Simulation summary

Q: What does WC give for HfCrCN [R3m] (at a pressure of 5 GPa)?
A: The net spin moment is 0.59 μB/atom.

Q: What does MACE-MPA-0 (machine-learned potential) give for SnSiGeO₆ [P2]?
A: The lowest q = 0 optical phonon frequency ν_opt (minus sign if imaginary) is -97.54 cm-1.

Task: estimate the DFT-LDA result for CuAu-type In₀.₅Ga₀.₅As (remark: doubtful: the k-mesh, or the interpolation on it, may be too coarse).
Answer: Voigt–Reuss–Hill shear modulus 31.96 GPa, E_Hill 82.59 GPa, C11 109.5 GPa, C12 37.29 GPa, Poisson's ratio from the Hill-averaged bulk and shear moduli 0.292 and theoretical Vickers hardness (H_v, empirical model) 4.826 GPa

Q: What does DFT (PBE) give for Mn₃Co₂Al₃ [P6̄m2] (keeping the Mn₃Ir₂Al₃ lattice)?
A: The net spin moment is 1.49 μB/atom.

Q: What does PET-MAD-S 1.6 (machine-learned potential) give for WMoSe₂S₂ [P6̄m2] (remark: doubtful: it includes the strain energy of another functional's geometry)?
A: The ΔH_f is -0.79 eV per atom.

Q: What does HSE06@PBE give for ordered In₀.₅Ga₁.₅O₃ [Cm] (+1.5% uniaxial strain parallel to [010])?
A: The calculated VBM–CBM gap is 3.22 eV.
As measured, In0.5Ga1.5O3 (alloy) has a band gap of 4.55 eV (PLD film).

Task: estimate the MACE-MPA-0 (machine-learned potential) result for ZnCo₂Se₄ [Fd3̄m].
Answer: ΔH_f -0.39 eV per atom

Q: What does PBEsol+U give for a freestanding sheet of vanadium pentoxide (biaxial strain ε_∥ = +0.75%)?
A: The VBM depth below vacuum is 8.71 eV.

Q: What does rigid-ion Morse (force field) give for SnGeSi₂O₈ [P2/m] (remark: without LO-TO splitting)?
A: The maximum zone-center phonon frequency (no LO-TO splitting) is 970 cm-1.

Q: What does CHGNet 0.3.0 (machine-learned potential) give for cubic rubidium germanium iodide (at a pressure of 0.5 GPa)?
A: The V/N is 42.0 Å³/atom.
As measured, RbGeI3 (Pm-3m) at ambient pressure has a volume of 43.07 Å³/atom (diffraction).

Q: What does DFT (PBEsol) give for PbBr2 [P42/mnm]?
A: The V/N is 37.4 Å³/atom.
Experiment gives PbBr2 (Pnma) a volume of 30.34 Å³/atom (diffraction).

Q: What does DFT (PBE) give for NbMoAs4 [Cm] (+2.4% uniaxial strain along [010])?
A: The V/N is 18.0 Å³/atom.

Task: estimate the DFT (PBE) result for cinnabar-type mercury telluride.
Answer: c-axis lattice parameter 10.41 angstrom, density 8.075 g/cm3 and avg. NN distance r_NN 2.744 angstrom
Measurements on HgTe (zincblende, F-43m) find a density of 8.12 g/cm³ (calculated from unit cell).

Task: estimate the SevenNet-0 (machine-learned potential) result for InGa₃As₂Sb₂ [Cmm2].
Answer: Voigt–Reuss–Hill shear modulus 17.03 GPa, E_Hill 45.20 GPa, Poisson's ratio from the Hill-averaged bulk and shear moduli 0.327, theoretical Vickers hardness (H_v, empirical model) 2.571 GPa, longitudinal sound velocity v_l (polycrystalline) 3.549 km/s and transverse sound velocity v_t of the polycrystalline aggregate 1.799 km/s

Task: estimate the DFT (PBEsol) result for ZrAu [Pm3̄m] (keeping the TiAu lattice) (remark: doubtful).
Answer: near-Fermi-level density of states (DOS, window half-width ≈ 0.2 eV) 1.031 states/eV per atom

Task: estimate the PBE+SOC result for a freestanding sheet of ordered WS₁.₅Se₀.₅ (remark: doubtful).
Answer: electron affinity 3.95 eV

Task: estimate the DFT (PBEsol) result for magnesium oxide [P4₂/mnm] (+2% uniaxial strain parallel to [001]).
Answer: conduction-band effective mass 0.35 m0

Q: What does PBEsol+D3(BJ) give for B₄AlNAs₄ [R3m]?
A: The calculated E_g (direct) is 0.944 eV.

Q: What does DFT (PBEsol) give for a freestanding sheet of AlVTe₄ (biaxial strain ε_∥ = -1.6%)?
A: The near-Fermi-level density of states (DOS, window half-width ≈ 0.2 eV) is 0.565 states/eV per atom, the spin polarization around the Fermi energy is 52.27 %, the largest atomic spin magnetic moment is 0.979 μB, the elastic strain energy is 5.229 meV/atom and the average in-plane stress (tensile positive) is -1.283 N/m.

Task: estimate the rSCAN result for molybdenum.
Answer: near-Fermi-level density of states (DOS, window half-width ≈ 0.2 eV) 0.579 states/eV per atom, mean Fermi speed 8.237 10⁵ m/s, Voigt–Reuss–Hill shear modulus 123.1 GPa, E_Hill 321.1 GPa, C11 488.9 GPa and C12 164.9 GPa
When it is measured, the shear modulus is 126 GPa (polycrystal, 293 K), the Young's modulus is 325 GPa (293 K), the C11 is 460 GPa (single crystal, 293 K, ultrasonic) and the C12 is 176 GPa (bcc, single crystal, 298 K).

Q: What does MACE-MPA-0 (machine-learned potential) give for LiWRu₂ [Fm3̄m]?
A: The V/N is 13.8 Å³/atom.

Task: estimate the DFT (PBEsol) result for BiAlO₃ [R3̄c] (remark: without LO-TO splitting).
Answer: maximum zone-center phonon frequency (no LO-TO splitting) 722 cm-1

Q: What does DFT-LDA give for ZnSnO₂ [Pmm2] (at a pressure of 6 GPa)?
A: The calculated VBM–CBM gap is 0.78 eV.

Task: estimate the HSE06 hybrid DFT result for BaPbZr₂O₆ [Pmm2].
Answer: calculated VBM–CBM gap 4.82 eV